First-principles data

ZrRh₂Ga (I4/mmm) / PET-OMat-S (machine-learned potential) / volume: 15.8 Å³/atom
BaNiPF (P4/nmm), -1.6% (001) biaxial strain / r2SCAN+SOC / volume: 18.4 Å³/atom
Sr₃Mg₂As₄ (C2/m) / r2SCAN meta-GGA / volume: 26.6 Å³/atom
Na₃TeF (Pm3̄m) / r2SCAN+D4 / volume: 20.2 Å³/atom
TiCuAl₄ (P4/mmm) / EAM (force field) (remark: doubtful: it relaxed to a cell whose proportions differ from the given one's by over 8%) / volume: 19.0 Å³/atom
Ti₂HfZn (I4/mmm) / DFT-LDA / volume: 16.2 Å³/atom
Zn3Y6Al2In (Immm) / r2SCAN meta-GGA / volume: 23.7 Å³/atom
ordered PbZnS₁.₅Se₀.₅ (R3̄m) / DFT-LDA / volume: 20.2 Å³/atom
Cu₂GeSSe₂ (Cmc2₁), -1.2% (010) biaxial strain / MACE-MPA-0 (machine-learned potential) / volume: 20.8 Å³/atom
lanthanum indate (P6₃/mmc), ε_[112̄0] = -1%, uniaxial / DFT (PBEsol) / volume: 15.4 Å³/atom [measured: unstrained LaInO3 (Pnma): volume 13.97 Å³/atom (295 K, diffraction)]
Fe₂Pt₃ (I4/mmm) / MACE-MPA-0 (machine-learned potential) / volume: 14.4 Å³/atom
nitrogen (Immm) / HSE06+D3 (remark: doubtful: two programs disagree under rev-vdW-DF2) / volume: 21.3 Å³/atom
LiYCl₄ (C2/m), ε_[010] = +2%, uniaxial / r2SCAN+D3(BJ) / volume: 25.1 Å³/atom
ZrTaAu₈ (Cmmm) / HSE06 hybrid DFT / volume: 17.9 Å³/atom
Ta₃W₂V (P4/mmm) / PET-OMat-S (machine-learned potential) / volume: 16.7 Å³/atom
La2InGe (P4/mmm) / SCAN / volume: 28.1 Å³/atom
LaCN₂F (P2₁/m) / SCAN+rVV10 / volume: 13.2 Å³/atom
Li₂PbGeS₃Se (Cm) / DFT (PBEsol) / volume: 21.0 Å³/atom
Al₃AsTe₂ (C2/m) / r2SCAN meta-GGA / volume: 22.5 Å³/atom
Hg₂ZnSe₃ (Cm) / PET-OMAD-S (machine-learned potential) / volume: 26.6 Å³/atom
SnMoS₄ (Cm) / r2SCAN+rVV10 / volume: 20.5 Å³/atom
Ba2CrTaO6 (Fm-3m) / r2SCAN meta-GGA (remark: not the ground state) / volume: 13.1 Å³/atom
wurtzite magnesium oxide (P6₃mc) / r2SCAN meta-GGA / volume: 11.7 Å³/atom [measured: MgO (Fm-3m): volume 9.35 Å³/atom (300 K, diffraction)]
K₂Na₂TiTe₄ (C222), +2% (100) biaxial strain / HISS / volume: 43.5 Å³/atom
BaPdGe₂ (R3̄m) / DFT (PBEsol) / volume: 23.1 Å³/atom
KMg4Sb3 (R-3m), +3% biaxial strain in the (0001) plane / WC / volume: 31.4 Å³/atom
Ga₂NAs (P3m1), +0.5% (0001) biaxial strain / SCAN / volume: 16.8 Å³/atom
RbScO2 (P4/nmm), at 3 GPa / r2SCAN meta-GGA / volume: 16.8 Å³/atom [measured: RbScO2 (P63/mmc) at ambient pressure: volume 14.63 Å³/atom (diffraction)]
Pd₉Ag₂Au (P3̄m1) / r2SCAN+SOC / volume: 15.5 Å³/atom
germanium diselenide (P6₃mc), -3% (0001) biaxial strain / r2SCAN+rVV10 / volume: 22.0 Å³/atom
VCo (Pm3̄m) / MS1 / volume: 12.1 Å³/atom
HgPtCl₆ (C2/m), ε_[001] = -3%, uniaxial / rVV10 / volume: 24.7 Å³/atom